Compound	Space group	Case	expt.	Theory	Remark	Cell volume per atom [Å3/atom]
Sc₃Au₂Zn₂In₂	Cm	-	-	SevenNet-0 (machine-learned potential)	-	19.9
MnRuRhGe	F4̄3m	biaxially strained by -3% in the (001) plane	-	LDA	-	12.7
Pt₇Ge	Fm3̄m	+1% strain applied along the [110] axis	-	PBEsol	-	15.0
FePd2Se2	Ibam	-	-	PET-OMat-S (machine-learned potential)	-	16.1
AuHg₂AlSe₄	I4̄2m	-	-	PBEsol	-	26.4
Hf₄TiS₅Se₅	P3m1	-	-	SevenNet-0+D3(BJ) (machine-learned potential)	-	22.0
TiGeO₄	Cmmm	-	-	r2SCAN	-	9.9
NbCu₃	Fm3̄m	-	-	mBEEF	-	12.9
NaLiScSbS4	P2/m	-	-	HSE06	-	20.2
Rb₂VBr₅	I4mm	-0.8% strain applied along the [001] axis	-	r2SCAN	-	36.5
NaTlMnH6	F-43m	-	-	WC	not the ground state	11.7
Ga3Al2P4Sb	R3m	-1.5% biaxial strain in the (11-20) plane	-	GFN1-xTB (tight binding)	-	22.7
Ca₃ZnO₄	Amm2	-	-	HSE06	-	16.8
BiTe	F-43m	-	BiTe (P-3m1): volume = 33.89 Å³/atom (diffraction)	PBEsol	-	44.8
InB3P3As	Cm	-	-	PBEsol	-	15.2
FeSnAl	I4mm	-	-	PBEsol	-	15.3
CrIr₇	Fm3̄m	-	-	MS-PBEl	-	13.8
Tl₂O	R3̄m	+1.5% strain applied along the [112̄0] axis	unstrained Tl2O (R-3m): volume = 22.51 Å³/atom (diffraction)	PET-MAD-S 1.6+D3(BJ) (machine-learned potential)	-	23.1
SrCaTi₄O₈	Amm2	-	-	r2SCAN+D3(BJ)	-	10.9
VCrFe	P4/nmm	-	-	MACE-MPA-0 (machine-learned potential)	-	12.1
Na₂AuGaF₆	C2/m	-	-	PET-OMAD-S (machine-learned potential)	-	14.5
UIrGa₅	P4/mmm	+1% strain applied along the [100] axis	unstrained UIrGa5 (P4/mmm): volume = 17.96 Å³/atom (diffraction)	r2SCAN	-	17.8
Cd₆Zn₂Se₅Te₃	P3m1	-	-	PET-OMAD-S (machine-learned potential)	-	28.9
Ir₃Cu₂	R3̄m	-	-	PET-OMat-S (machine-learned potential)	-	13.7